crystal & space group & system & functional & volume per atom [Å³ per atom] & experiment \\
\hline
tetragonal PTO & P4mm & (001) biaxial strain, ε = -1.2% & DFT-PBEsol & 13 & unstrained PbTiO3 (P4mm): volume 12.63 Å³/atom (diffraction) \\
WV3C4 & P-3m1 & - & PET-MAD-S 1.6 (machine-learned potential) & 10 & - \\